{"formula": "Ir2S3Si", "sg": "#4", "xc": "r2SCAN+rVV10", "E_form [eV atom⁻¹]": -0.63}
{"formula": "Li3GaAs2", "sg": "I-42d", "xc": "HSE06 hybrid DFT", "calculated minimum direct band gap [eV]": 1.79}
{"formula": "Mg(ClO4)2·2H2O", "sg": "#12", "xc": "r2SCAN+rVV10", "cell volume per atom [A^3/atom]": 10.5}
{"formula": "BaAu2As2", "sg": "I4/mmm", "xc": "r2SCAN meta-GGA", "cell volume per atom [A^3/atom]": 23.5}
{"formula": "β-tin monoselenide", "xc": "HSE06 hybrid DFT", "calculated minimum direct band gap [eV]": 0.59, "lab value": "SnSe (orthorhombic (GeS-type, Pnma)): smallest direct gap 1.07 eV (single crystal, 20 K, photoreflectance)"}
{"formula": "MgCrN2", "sg": "Pna21", "xc": "r2SCAN+rVV10", "net spin moment [μB per atom]": 0.50}
{"formula": "Cs3H6In", "sg": "#12", "xc": "r2SCAN meta-GGA", "calculated minimum direct band gap [eV]": 3.06}
{"formula": "Co3LiO6", "sg": "#12", "xc": "r2SCAN+U", "E_form [eV atom⁻¹]": -1.21}
{"formula": "As2MnO7", "sg": "#5", "xc": "r2SCAN+U", "cell volume per atom [A^3/atom]": 11.6}
{"formula": "Sn6SiO8", "sg": "F-43m", "xc": "r2SCAN meta-GGA", "mass density [g/cm^3]": 5.19, "decomposition energy (negative if stable) [meV per atom]": 54, "cohesive energy [eV atom⁻¹]": 4.80}
{"formula": "SrAl2S4", "sg": "Cccm", "xc": "DFT (PBE)", "mass density [g/cm^3]": 2.66, "decomposition energy (negative if stable) [meV per atom]": 7, "cohesive energy [eV atom⁻¹]": 4.43}
{"formula": "O6TiW2", "sg": "#136", "xc": "r2SCAN meta-GGA", "G [GPa]": 124, "elastic modulus (E) [GPa]": 325}
{"formula": "Fe2GeSiTi2", "sg": "#26", "xc": "r2SCAN meta-GGA", "largest atomic magnetic moment [μB]": 2.36, "saturation magnetisation μ_0M_s [T]": 0.57, "abs((N_↑ − N_↓)/(N_↑ + N_↓)) at E_F [%]": 44, "energy change from FM to the most stable non-FM ordering [meV per magnetic atom]": 30}
{"formula": "Sr2FeMoO6 (strontium ferromolybdate)", "sg": "#123", "xc": "r2SCAN meta-GGA", "net spin moment [μB per atom]": 0.00, "lab value": "Sr2FeMoO6 (perovskite, Fe/Mo ordered): saturation moment per atom 0.4 μB (approximate, low temperature, extrapolated to full Fe/Mo order, neutron powder diffraction)"}
{"formula": "BaRaS4Si", "sg": "#62", "xc": "r2SCAN+rVV10", "calculated bandgap energy [eV]": 3.62}
{"formula": "Li2MnOTe", "sg": "P4/mmm", "xc": "DFT (PBE)", "E_form [eV atom⁻¹]": -1.18}
{"formula": "K3H(BH4)2", "sg": "P-3m1", "xc": "HSE06 hybrid DFT", "calculated bandgap energy [eV]": 4.89}
{"formula": "LaPtSi2", "sg": "Immm", "xc": "r2SCAN meta-GGA", "E_form [eV atom⁻¹]": -1.01}
{"formula": "Fe2Se3", "sg": "Cmc21", "xc": "r2SCAN meta-GGA", "E_form [eV atom⁻¹]": -0.30}
{"formula": "F6PbTh", "sg": "#174", "xc": "HSE06 hybrid DFT", "E_form [eV atom⁻¹]": -3.60}
{"formula": "Li4SmPb2", "sg": "Imma", "xc": "r2SCAN meta-GGA", "cell volume per atom [A^3/atom]": 22.6}
{"formula": "O4SeTe", "sg": "#4", "xc": "r2SCAN+rVV10", "calculated minimum direct band gap [eV]": 3.69}
{"formula": "W3Re3Si2B", "sg": "P-62m", "xc": "r2SCAN meta-GGA", "E_form [eV atom⁻¹]": -0.12}
{"formula": "MgNiO2", "sg": "#123", "xc": "HSE06+D3", "largest atomic magnetic moment [μB]": 1.66, "saturation magnetisation μ_0M_s [T]": 0.00, "energy change from FM to the most stable non-FM ordering [meV per magnetic atom]": -136}
{"formula": "Co2O6SrY", "sg": "#8", "xc": "r2SCAN meta-GGA", "mass density [g/cm^3]": 5.98, "decomposition energy (negative if stable) [meV per atom]": 111, "cohesive energy [eV atom⁻¹]": 5.48}
{"formula": "Pd3S4Cl2", "sg": "C2/m", "xc": "rev-vdW-DF2", "mass density [g/cm^3]": 4.72, "decomposition energy (negative if stable) [meV per atom]": 25}
{"formula": "MoNbSi4", "sg": "#181", "xc": "r2SCAN meta-GGA", "compression modulus [GPa]": 201}
{"formula": "I2InTl", "sg": "#166", "xc": "HSE06 hybrid DFT", "calculated bandgap energy [eV]": 2.02}
{"formula": "Ba2GaTe5Y", "sg": "#36", "xc": "HSE06 hybrid DFT", "calculated bandgap energy [eV]": 1.15, "lab value": "band gap 1.08 eV (powder, diffuse reflectance)"}
{"formula": "CaHfF6", "sg": "Fm-3m", "case": "start: r²SCAN", "xc": "G0W0@r2SCAN", "smallest direct quasiparticle gap from G0W0 on top of r2SCAN [eV]": 11.92, "smallest vertical gap minus band gap by single-shot GW on r2SCAN orbitals [eV]": 0.00}
{"formula": "CsO3Pa", "sg": "#221", "xc": "HSE06 hybrid DFT", "calculated minimum direct band gap [eV]": 4.95, "mass density [g/cm^3]": 7.97}
{"formula": "CaSO4", "sg": "I41/amd", "xc": "HSE06 hybrid DFT", "calculated bandgap energy [eV]": 7.99}